First-principles data

## NiFe in Pmmn, -2% biaxial strain in the (001) plane
PBEsol results
DOS within ~0.2 eV of E_F: 0.887 states/eV per atom
⟨v_F⟩: 2.803 10⁵ m/s
spin polarisation of the electronic states near the Fermi level: -39.13 %
maximum local spin moment: 2.456 μB
mean in-plane normal stress in the tension-positive convention: -7.338 GPa
measured: unstrained Fe0.5Ni0.5 (alloy, Fm-3m): ordered moment 2.6 μB (for Fe, neutron diffraction and magnetometry)

## VCoSi in F-43m, -3% biaxial strain in the (001) plane, other dimensions held
r²SCAN results
conduction-band effective mass: 0.29 m_e

## Li2Eu in Fd-3m
PBEsol results
formation energy per atom: 0.02 eV atom⁻¹

## HfSi2GeO8 in P2/m
MACE-MPA-0+D3(BJ) (machine-learned potential) results
volume per atom: 9.3 Å³ per atom

## Ba2CuCl4I2 in I4/mmm
MACE-MPA-0 (machine-learned potential) results
remark: without LO-TO splitting
ω_max(Γ): 278 1/cm

## TaSiC2 in R3m
PET-OMAD-S (machine-learned potential) results
lowest optical-branch frequency at the BZ center (negative for an imaginary mode): 139.6 1/cm

## Ru2AlO4 in Fd-3m
PBEsol results
maximum local spin moment: 0.386 μB

## RuCo2PtSi8 in R3m, -3% biaxial strain in the (0001) plane, other dimensions held
PBE results
DOS within ~0.4 eV of E_F: 0.320 states/eV per atom
strain energy per atom: 30.86 meV atom⁻¹
mean in-plane normal stress in the tension-positive convention: -12.38 GPa

## ordered In0.25Ga0.75N in P3m1
r²SCAN results
bulk modulus B_0: 176 GPa

## InGaN2 in P3m1, +1.5% uniaxial strain along [1-100]
HSE06@PBE results
calculated minimum direct band gap: 1.289 eV
measured: In0.5Ga0.5N (alloy, wurtzite, P63mc): band gap 1.75 eV (film, 295 K, optical absorption)

## InAlN2 in P3m1
PBEsol results
mass density: 5.463 g/cm^3
mean nearest-neighbour (NN) spacing: 1.972 Å
lattice constant a: 3.315 Å
lattice parameter c: 10.85 Å
average of the 4 shortest interatomic distances from the Al site: 1.960 Å

## Sc3In3GaN7 in R3m, +2.25% biaxial strain in the (0001) plane, other dimensions held
PBEsol results
conduction-band effective mass: 0.29 m_e

## LaCoAl2 in Cmmm
PBEsol results
volume per atom: 19.8 Å³ per atom

## Ge2SiC in P-4m2, -2% biaxial strain in the (001) plane
PET-MAD-S 1.6 (machine-learned potential) results
volume per atom: 16.0 Å³ per atom

## molybdenum ditelluride, freestanding sheet, -0.5% biaxial strain in its plane
r²SCAN results
strain energy per atom: 0.790 meV atom⁻¹
avg. in-plane σ_2D (tension > 0): -0.552 N/m

## ordered Na0.5Li0.5S in P6_3/mmc
PBEsol results
volume per atom: 18.7 Å³ per atom

## CoAgZn2 in P4/mmm, +1% biaxial strain in the (001) plane
PBEsol results
remark: doubtful
DOS within ~0.2 eV of E_F: 0.473 states/eV per atom

## Pt10Zn3Sn3 in Amm2
SevenNet-0 (machine-learned potential) results
formation energy per atom: -0.40 eV atom⁻¹

## ordered Ge0.125Si0.875 in P-43m
LDA (VWN) results
calculated minimum direct band gap: 0.312 eV

## ScAl3O6 in R3
PBEsol results
calculated band-gap energy: 5.13 eV

## TiCl3, sheet
r²SCAN results
formation energy per atom: -1.89 eV atom⁻¹

## Rb2MnTe2 in Ibam, +1.5% shear strain between [001] and [100]
PBEsol results
calculated band-gap energy: 0.75 eV

## CoFe in Cmmm, +4.5% uniaxial strain along [100]
PBEsol results
DOS within ~0.2 eV of E_F: 0.944 states/eV per atom
⟨v_F⟩: 3.546 10⁵ m/s
spin polarisation of the electronic states near the Fermi level: -62.49 %
maximum local spin moment: 2.580 μB
strain energy per atom: 8.588 meV atom⁻¹
uniaxial normal stress (compression negative): 5.682 GPa
measured: unstrained CoFe (CuZn type, Pm-3m): ordered moment 3 μB (for Fe, ordered state)

## Th2BiPTe2 in P-4m2
SevenNet-0 (machine-learned potential) results
formation energy per atom: -1.01 eV atom⁻¹